ZrGeSb in P4/nmm, (101) surface, 3.5 Å film by GGA-PBEsol -> workfunction 4.19 eV
Sn₃Y in Pm3̄m, No. 221, (111) slab, slab thickness = 10.6 Å by RPBE -> workfunction 3.72 eV
PtCoSi₄ in R3̄m, No. 166, (112̄0) slab, slab thickness = 3.9 Å by LDA -> workfunction 4.96 eV
delafossite CoPdO₂ in R3̄m, No. 166, (112̄0) slab, slab thickness = 4.2 Å by GGA-PBEsol -> workfunction 4.74 eV [experiment: CoPdO2 (R-3m): work function = 7.8 eV (single crystal, (0001) face, scanning tunnelling microscopy)]
YB₂C₂ in P4/mbm, No. 127, (101) slab, slab thickness = 7.3 Å by GGA-PBE -> workfunction 3.44 eV
Mo in Im-3m, (001) surface, 6.3 Å film by LDA -> workfunction 4.20 eV [experiment: work function = 4.5 eV (single crystal, (001) face, thermionic emission)]
AuAg3, (0001) film, about 7 Å thick, with In for the outermost Ag by GGA-PBEsol -> workfunction 4.09 eV
NiSi, (100)-cut slab, approximately 8 Å thick, with Ge on the outermost Si sites by GGA-PBE -> workfunction 4.66 eV
FeTeS in Pmn2₁, No. 31, (100) slab, slab thickness = 3.6 Å by AM05 (remark: doubtful) -> workfunction 4.82 eV
2H-TaS₂ in P6₃/mmc, No. 194, nanosheet, 2-layer slab by PBE+D3(BJ) -> workfunction 5.94 eV [experiment: TaS2 (P63/mmc): work function = 5.6 eV]
FeB, (001)-cut slab, ~8 Å thick by GGA-PBEsol -> workfunction 4.84 eV
TaTiSi₄ in C2/m, No. 12, (110) slab, slab thickness = 6.9 Å by GGA-PBE -> workfunction 3.66 eV
ordered Zr₀.₅Ti₀.₅Si, (100)-cut slab, thickness ≈ 8 Å, indices referred to the ordered cell by r²SCAN -> workfunction 3.71 eV
TiSb₂, (101)-cut slab, ~11 Å thick by LDA -> workfunction 4.46 eV
TaV in Cmmm, (100) surface, 8.0 Å film by GGA-PBEsol -> workfunction 3.79 eV
Sn₄ZrHf₃Te₁₆, nanosheet by r²SCAN -> workfunction 5.31 eV